Simulation summary

MgZnO2 (No. 156), +2% uniaxial deformation along [0001]
functional: DFT-PBEsol
E_strain: 1.510 meV per atom
uniaxial stress (tension positive): 2.395 GPa

Ga4TeSeS2 (No. 156)
functional: SevenNet-0+D3(BJ) (machine-learned potential)
ΔEf: -0.54 eV/atom

Ba2NiVO6 (No. 123)
functional: DFT-r2SCAN
mean density of states in a window of roughly ±0.2 eV centred on EF: 0.321 states/eV per atom
spin polarization near EF: -55.64 %
largest local magnetic moment (spin contribution): 1.354 μB

CrTaC2 (No. 166), treated as non-magnetic
functional: DFT-PBE
remark: doubtful
mean density of states in a window of roughly ±0.4 eV centred on EF: 0.768 states/eV per atom

Cr3SnO8 (No. 12), +0.75% equibiaxial strain in (001)
functional: DFT (LDA)
unit cell dimension a: 8.878 Å
b-axis lattice constant: 5.968 Å
c-axis lattice parameter: 4.441 Å
ρ_calc: 5.685 g cm⁻³
average nearest-neighbor distance ⟨dNN⟩: 1.886 Å
shortest Cr–neighbor distance in the first coordination shell: 1.860 Å

Ta2AsP (No. 44), -0.5% equibiaxial strain in (001)
functional: DFT-PBE
unit cell dimension a: 3.363 Å
b-axis lattice constant: 3.403 Å
c-axis lattice parameter: 11.65 Å
ρ_calc: 11.65 g cm⁻³
average nearest-neighbor distance ⟨dNN⟩: 2.555 Å
shortest P–neighbor distance in the first coordination shell: 2.528 Å

Zr2NbSnTe8 (No. 10)
functional: MACE-MPA-0 (machine-learned potential)
remark: doubtful: it relaxed to a cell whose proportions differ from the given one's by over 8%
ΔEf: -0.57 eV/atom

tin monoxide, 2D form, isotropic in-plane strain of +0.5%
functional: PET-OMAD-S (machine-learned potential)
remark: doubtful: it relaxed to a cell whose proportions differ from the given one's by over 8%
E_strain: 0.202 meV per atom
average in-plane stress σ2D (+ tensile, − compressive): 0.197 N/m

CuPt-ordered Ga2PAs
functional: GFN1-xTB (tight binding)
bulk modulus K: 63 GPa

HfZr3S8 (No. 121), pressure: 0.5 GPa
functional: DFT-PBE
relative volume change: -0.590 %

cubic zirconia
functional: SCAN
computed Eg^dir: 4.351 eV
experimental value: ZrO2 (monoclinic, P21/c): smallest direct gap 5.3 eV (electron energy loss spectroscopy)

rutile TiO2 (P42/mnm), +1% biaxial strain in the (001) plane
functional: DFT-r2SCAN
average high-frequency dielectric constant: 6.952
directionally averaged long-wavelength refractive index: 2.637
extraordinary minus ordinary refractive index: 0.259
experimental value: unstrained TiO2 (rutile, P42/mnm): electronic permittivity 7.33 (low temperature), refractive index 2.7 (in air), size of the birefringence 0.287 (mean value)

Ag2GaAlO4 (No. 7)
functional: DFT-PBEsol
ΔEf: -1.56 eV/atom

HfTiCl8 (No. 3)
functional: PBE+D3(BJ)
remark: doubtful
effective mass of electrons: 4.83 mₑ

β-LiPb, -3.6% strain along the [110] axis, no transverse cell relaxation
functional: DFT-PBE
mean density of states in a window of roughly ±0.2 eV centred on EF: 0.334 states/eV per atom
mean carrier speed at the Fermi energy: 13.94 10⁵ m/s

ThRh2 (No. 194), pressure: 6 GPa
functional: DFT-PBEsol
average volume per atom: 17.8 Å3/atom
experimental value: ThRh2 (P63/mmc) at ambient pressure: volume 18.09 Å³/atom (diffraction)